DFT results

crystal  symmetry  system  measured  functional  remark  result
δ-yttrium dihydride  -  -  volume 12.02 Å³/atom (diffraction)  B3LYP  -  volume per atom 11.9 Å3/atom
cubic BaTiO3  Pm-3m  on the r2SCAN structure  BaTiO3 (P4mm): formation enthalpy -1653 kJ/mol (298 K)  RPA  from hcp Ti  heat of formation -3.36 eV/atom
CoTiO3 (cobalt(II) titanate)  R-3, #148  -  a = 5.066, c = 13.918 Å (ilmenite type, 298 K, X-ray diffraction)  r²SCAN  -  c-axis lattice parameter 13.830 Å
rock-salt CaTe  Fm-3m  -  volume 31.93 Å³/atom (diffraction)  revPBE  -  volume per atom 33.8 Å3/atom
manganese orthosilicate olivine  -  -  ordered moment 5 μB (orthorhombic, for Mn, 4.2 K)  r2SCAN+D3  D3 may have made this false  spin magnetic moment of Mn 4.21 Bohr magnetons
Ba1 S2 Sn1  P21/c, #14  -  a = 6.092, b = 12.162, c = 6.246 Å (monoclinic, P21/c setting, powder XRD, on the paper's own axes)  vdW-DF2  it relaxed far from the starting structure  a-axis length 6.355 Å; unit cell dimension b 12.878 Å; c-axis lattice parameter 6.454 Å; lattice angle β 92.56 °
GdB6 (gadolinium hexaboride)  Pm-3m, #221  -  ordered moment 6.9 μB (for Gd, by neutron diffraction)  PBE+D3  -  spin magnetic moment of Gd 6.78 Bohr magnetons
K2Zn(CN)4  Fd-3m  -  -  rev-vdW-DF2  -  bulk modulus B 19 GPa
CdCl2-type cobalt(II) chloride  -  -  ordered moment 3.1 μB (rhombohedral, for Co, neutron diffraction)  r²SCAN  -  spin magnetic moment of Co 2.61 Bohr magnetons
orthorhombic potassium perchlorate  -  -  volume 14.80 Å³/atom (120 K, diffraction)  PBE+D3  -  volume per atom 15.4 Å3/atom
pyrite-type manganese diselenide  Pa-3, #205  -  a = 6.417 Å (pyrite)  RPBE  -  a-axis length 6.471 Å
zircon-type yttrium arsenate  -  -  a = 7.039, c = 6.272 Å (chernovite, single crystal)  RPBE  -  a-axis length 7.234 Å; c-axis lattice parameter 6.378 Å
marcasite chromium diantimonide  -  -  -  r²SCAN  -  binding energy per atom relative to free atoms 2.93 eV/atom
Ca10Ge16B6O51  Pba2  on the r2SCAN structure  -  HSE06 with spin-orbit coupling  -  computed electronic band gap 4.95 eV
Al3 Pt2  P-3m1, #164  -  -  PET-OMat (a learned potential that was trained on PBE), at its own relaxed structure and not DFT's  -  volume per atom 16.3 Å3/atom
CsCl-type nickel monoaluminide  -  -  shear modulus 71.5 GPa (polycrystal, 295 K), Young's modulus 190 GPa, Poisson's ratio 0.313 (polycrystal, 295 K), C11 212 GPa, C12 135.4 GPa (single crystal)  LDA  -  shear modulus (isotropic average) 84.6 GPa; isotropic Young's modulus 220 GPa; orientation-averaged Poisson's ratio 0.304; C11 244 GPa; C12 159 GPa; C13 159 GPa
NdPt2  Fd-3m  -  volume 18.98 Å³/atom (diffraction)  HSE06+D3  -  volume per atom 18.4 Å3/atom
GdFe3(BO3)4 (gadolinium iron borate)  R32, #155  -  a = 9.52, c = 7.544 Å (trigonal huntite type, single crystal, 293 K, hexagonal setting, single-crystal X-ray diffraction)  r2SCAN+rVV10  -  a-axis length 9.557 Å; c-axis lattice parameter 7.542 Å
YAlO3  Pnma  -  -  PBE  -  C33 351 GPa; C44 130 GPa; C66 153 GPa
TmNi2B2C  I4/mmm  -  TmNi2B2C (phase not stated): Debye temperature 320 K (1.5 to 400 K, calorimetric, specific heat)  PBE+D3  -  longitudinal velocity of sound 6.00 km s⁻¹; shear wave velocity 3.05 km s⁻¹; Debye temperature 460 K
ScAg2  I4/mmm  -  -  vdW-DF2  -  heat of formation -0.30 eV/atom
monoclinic Cu2GeS3  Cc  -  -  RPBE  -  volume per atom 19.6 Å3/atom
cubic Laves phase GdFe2  -  -  -  PBE+D3  -  spin magnetic moment of Gd 7.25 Bohr magnetons; spin magnetic moment of Fe 1.86 Bohr magnetons
L12 FePt3  Pm-3m, #221  -  volume 14.42 Å³/atom (diffraction)  PBE0  -  volume per atom 14.8 Å3/atom
OsO2 (osmium dioxide)  P42/mnm, #136  -  volume 10.75 Å³/atom (diffraction)  PBE0  -  volume per atom 10.7 Å3/atom
bcc chromium  -  -  -  SCAN  in its own antiferromagnetic order  magnetization M 0.00 Bohr magnetons per atom
Gd3Ga5O12 garnet  -  -  -  revPBE+D3  -  spin magnetic moment of Gd 6.83 Bohr magnetons
Na2SrGeS4  R3c  -  a = 23.543, c = 6.946 Å (296 K, diffraction)  HSE06+D3  -  a-axis length 23.086 Å; c-axis lattice parameter 6.833 Å
Al4 B14 Ba6 O33  P-1, #2  geometry: r2SCAN  -  r2SCAN with independent particles and HSE06's gap, where absorption reaches 1 per μm  -  computed optical bandgap 7.39 eV
crednerite CuMnO2  -  after r2SCAN+U structural relaxation  -  LC-ωPBE  -  computed smallest direct gap 7.58 eV
Br2 Cu1 O2 Sr2  I4/mmm, #139  -  -  r2SCAN+rVV10  in its own antiferromagnetic order  magnetization M 0.00 Bohr magnetons per atom
alpha-V2O5  Pmmn  -  formation enthalpy -1552 kJ/mol (298 K)  HSE06+D3  -  heat of formation -2.25 eV/atom